Simulation summary

Formula  Symmetry  System  Functional  Remark  Result  experimental value
HfReS2Se2  P-6m2  bromine atom occupying a sulfur lattice site (Br(S)), substitution level 1/8  DFT-LDA  -  density of electronic states g(E) within roughly 0.4 eV on either side of the Fermi level 0.535 states/eV per atom  -
VMo3S8  Pm  -  vdW-DF-cx  -  density of electronic states g(E) within roughly 0.4 eV on either side of the Fermi level 0.442 states/eV per atom  -
CdZnSb3I  Cc  (010) surface, 5.0 Å film  DFT-LDA  -  E_vac − E_VBM 4.50 eV  -
W2Mo5  C2/m  -  PET-OMAD-S (machine-learned potential)  without LO-TO splitting  highest optical phonon frequency at Γ 243 1/cm  -
WIrO4  P2_1/c  -  PET-OMat-S (machine-learned potential)  -  atomic volume 11.6 Å³ per atom  -
Sn3PtTe8(10-10) surface  P-3m1  thickness t = 3.7 Å  DFT (PBE)  -  density of electronic states g(E) within roughly 0.2 eV on either side of the Fermi level 0.247 states/eV per atom  -
anatase-type ZrO2(001) surface  -  thickness t = 5.4 Å  DFT (PBEsol)  doubtful: it includes the strain energy of another functional's geometry  γ_surf 1.25 J/m²  ZrO2 (monoclinic, P21/c): mean surface energy = 2.9 J/m² (surface enthalpy, hydrated surface, averaged over facets, calorimetry on nanoparticles)
beta-LiGaO2  -  zinc atom occupying a lithium lattice site (Zn(Li)), substitution level 1/8  WC  -  calculated largest E_g near the Fermi energy 2.780 eV; calculated energy of the lowest unoccupied state relative to the highest occupied state 0.000 eV  undoped LiGaO2 (Pna21): band gap = 5.6 eV (powder, optical band gap)
BO2N  Pmm2  two-dimensional structure, 1 monolayer  PBE+D3(BJ)  doubtful  EA 7.16 eV  -
TiSSe  P3m1  neutral titanium vacancy (V(Ti)), 27-site supercell, all Δμ = 0 relative to the elemental phases  MACE-MPA-0 (machine-learned potential)  doubtful: it includes the strain energy of another functional's geometry  energy of formation 5.70 eV  -
In2CS  R3m  -  MACE-MPA-0 (machine-learned potential)  -  formation energy from the elements 0.29 eV per atom  -
double perovskite Ba2ZnMoO6(110) surface  -  thickness t = 5.8 Å  r2SCAN meta-GGA  -  calculated lowest direct band-gap energy E_dir 2.587 eV  -